{"formula": "ordered TlCuSe0.5S1.5", "sg": "C2, no. 5", "xc": "DFT (r2SCAN)", "lightness (L*)": 62, "a*": 2, "color parameter b*": 10, "chroma C*": 10}
{"formula": "La3S4Y", "sg": "Cmmm, no. 65", "xc": "DFT (r2SCAN)", "density of electronic states at ε_F [per eV per atom]": 0.54}
{"formula": "Eu2H6Ru", "sg": "Fm-3m, no. 225", "xc": "DFT (r2SCAN)", "formation energy [eV atom⁻¹]": -0.68}
{"formula": "Rh2Sb2VY", "sg": "Pmn21, no. 31", "xc": "DFT (r2SCAN)", "formation energy relative to the convex hull [meV per atom]": 0.0, "cohesive energy per atom [eV atom⁻¹]": 4.93, "density [g cm⁻³]": 7.94, "formation energy per atom including spin-orbit coupling [eV atom⁻¹]": -0.802}
{"formula": "high-temperature B3Ba3O9Y", "xc": "DFT (r2SCAN)", "Ba-site V_zz [×10²¹ V/m²]": -7.60, "η_Q(Ba)": 0.58, "magnitude of the Ba quadrupole coupling constant [MHz]": 43.4, "position of the highest-frequency peak in the barium NQR spectrum [MHz]": 22.9, "B-site V_zz [×10²¹ V/m²]": 2.65, "η_Q(B)": 0.15}
{"formula": "AuCu4", "sg": "I4/m, no. 87", "xc": "DFT (r2SCAN)", "reflectance (λ = 450 nm) [%]": 54, "reflectance (λ = 550 nm) [%]": 65, "reflectance (λ = 633 nm) [%]": 69, "reflectance (λ = 650 nm) [%]": 71}
{"formula": "Hf4RhPd", "sg": "Cmmm", "xc": "DFT (r2SCAN)", "shear modulus μ [GPa]": 64.5, "Young's modulus (Y) [GPa]": 169, "negative ratio of transverse to axial strain": 0.31, "density [g cm⁻³]": 13.5, "K [GPa]": 151, "universal elastic anisotropy (A_U)": 0.20}
{"formula": "ClF5Rb2Tc", "sg": "I4mm, no. 107", "xc": "DFT (r2SCAN)", "cell volume per atom [Å3/atom]": 19.8}
{"formula": "β-quartz-type ferric orthophosphate", "xc": "r2SCAN+U", "cell volume per atom [Å3/atom]": 16.1, "measured": "FePO4 (P3121): volume 13.73 Å³/atom (diffraction)"}
{"formula": "CaPdGaSn", "sg": "R3m", "xc": "DFT (r2SCAN)", "Sn 5s orbital occupancy per atom": 1.5, "Sn 5s-band center vs. E_F (occupied states) [eV]": -7.15, "Sn 5p orbital occupancy per atom": 2.9, "Sn 5p-band center vs. E_F (occupied states) [eV]": -2.55}
{"formula": "K4Nd3Se8Tb", "sg": "R-3m, no. 166", "xc": "r2SCAN+rVV10", "n-type DOS effective mass [m_e]": 0.81, "effective density of states for electrons at T = 300 K [per cm³]": 1.8e+19, "energy difference between the first and second conduction bands [eV]": 0.03, "effective hole mass [m_e]": 0.73, "hole DOS effective mass [m_e]": 1.4, "N_v at 300 K [per cm³]": 4.1e+19}
{"formula": "AgBaGa11", "sg": "C2/m, no. 12", "xc": "DFT (r2SCAN)", "Ga 4p orbital occupancy per atom": 2.0, "Ga 4p-band center vs. E_F (occupied states) [eV]": -3.99}
{"formula": "Fe2I8K", "sg": "C2/m, no. 12", "xc": "r2SCAN+U+rVV10", "formation energy relative to the convex hull [meV per atom]": 142, "density [g cm⁻³]": 3.85, "formation energy per atom including spin-orbit coupling [eV atom⁻¹]": -0.402}
{"formula": "BaPt2Al2", "sg": "I4/mmm", "xc": "DFT (r2SCAN)", "elastic stiffness constant C11 [GPa]": 113, "elastic stiffness constant C12 [GPa]": 49.2, "elastic stiffness constant C13 [GPa]": 42.8, "elastic stiffness constant C33 [GPa]": 50.1, "elastic stiffness constant C44 [GPa]": 36.3, "elastic stiffness constant C66 [GPa]": 16.5}
{"formula": "Cl5ITl", "sg": "C2/c, no. 15", "xc": "r2SCAN+rVV10", "density of electronic states at ε_F [per eV per atom]": 0.095}
{"formula": "ordered LaGa0.5Al1.5", "sg": "Fmmm, no. 69", "xc": "DFT (r2SCAN)", "remark": "metallic, and in good metals electrons carry most of the heat", "B/G": 1.28, "longitudinal acoustic velocity [km/s]": 5.36, "transverse acoustic velocity [km/s]": 3.31, "average speed of sound [km/s]": 3.65, "T_Debye [K]": 371, "minimum lattice thermal conductivity κ_min [W/m-K]": 0.77}
{"formula": "AuIrRhZn3Zr3", "sg": "P-6, no. 174", "xc": "DFT (r2SCAN)", "ρλ along the worst axis [×10⁻¹⁶ Ω m²]": 28.3}
{"formula": "NiRh2Sn4", "sg": "C2/m, no. 12", "xc": "DFT (r2SCAN)", "density of electronic states at ε_F [per eV per atom]": 0.38}
{"formula": "CaPb3", "sg": "Pm-3m, no. 221", "xc": "DFT (r2SCAN)", "density of electronic states at ε_F [per eV per atom]": 0.26}
{"formula": "double perovskite calcium magnesium tungstate", "xc": "r2SCAN shifted to the HSE06 gap", "long-wavelength refractive index": 2.05, "ε_∞": 4.18, "refractive index at 589 nm": 2.10, "long-wavelength birefringence": 0.019, "optical anisotropy Δn (589 nm)": 0.021, "Abbe coefficient": 26}
{"formula": "LiRe2O2F6", "sg": "C2", "xc": "DFT (r2SCAN)", "cell volume per atom [Å3/atom]": 12.2}
{"formula": "Al2CoFeIr2Ti2", "sg": "P-4m2, no. 115", "xc": "DFT (r2SCAN)", "net spin moment [Bohr magnetons per atom]": 0.00}
{"formula": "HfO7Si2Tl2", "sg": "P21/m, no. 11", "xc": "hybrid DFT (HSE06)", "theoretical smallest direct gap [eV]": 5.03, "theoretical SOC-corrected band gap [eV]": 4.73, "theoretical minimum direct band gap with spin-orbit coupling [eV]": 4.81}
{"formula": "Ac3Ga2O9Rh", "sg": "P-3m1, no. 164", "xc": "DFT (r2SCAN)", "theoretical minimum direct band gap with spin-orbit coupling [eV]": 1.70}